First-principles data

compound, space group, case, observed, functional, volume [Å³ per atom]
B2 RuAl, Pm-3m, -, volume = 13.39 Å³/atom (diffraction), DFT-r2SCAN, 13.3
Hf2Pt3SSe9, Cm, -, -, r2SCAN+D3(BJ), 22.6
Cd6TiO8, Fm-3m, -, -, DFT-HSE06, 13.5
NbO, I-4m2, -, NbO (Pm-3m): volume = 12.44 Å³/atom (diffraction), BEEF-vdW, 12.9
AuCu2GeTe4, I-42m, +3% biaxial strain in the (001) plane, -, PET-MAD-S 1.6 (machine-learned potential), 28.0
VPb2, Fddd, -, -, SevenNet-l3i5 (machine-learned potential), 22.6
Ti5MoCo4, P4/mmm, +1.5% biaxial strain in the (001) plane, -, SevenNet-0 (machine-learned potential), 13.8
DyHgPb, F-43m, -, -, DFT-r2SCAN, 29.5
Cu7Cd, Fm-3m, at 5 GPa, -, OFR2, 12.0
Ni4ZnO8, R-3m, -, -, DFT-r2SCAN, 10.5
Cd2MnO3, P-3m1, -, -, DFT-r2SCAN, 12.4
Hf3RhNi2Al3, P-62m, -, -, DFT-PBEsol, 15.8
BaHgSi, P63/mmc, -, -, DFT-PBEsol, 28.4
Pb4SnSeTe4, I4/mmm, -, -, SevenNet-l3i5 (machine-learned potential), 34.0
MnIrCoSn, F-43m, +2% uniaxial strain along [110], -, DFT-PBEsol, 14.3
C10H9BrClNO2, P21, -, "volume = 10.69 Å³/atom (110 K, diffraction)", PET-OMAD-S+D3(BJ) (machine-learned potential), 10.1
In3AlAs2Sb2, P3m1, -, -, DFT-PBEsol, 29.9
C16H6S6, C2/c, -, "volume = 12.73 Å³/atom (160 K, diffraction)", HSE06+D3(BJ), 12.5
Cu2PbAs2, I-42d, -, -, PET-OMAD-S (machine-learned potential), 21.4
MgZr3O, Cmcm, -, -, DFT-HSE06, 18.3
SnMoS2Se2, P-3m1, -, -, DFT (LDA), 20.2
Ta2Se3, P21/m, +1.5% biaxial strain in the (100) plane, -, HISS, 20.4
N, P21, at 1 GPa, -, r2SCAN+D3(BJ), 16.9
Co5Pd3, R3m, at 10 GPa, -, DFT-r2SCAN, 12.0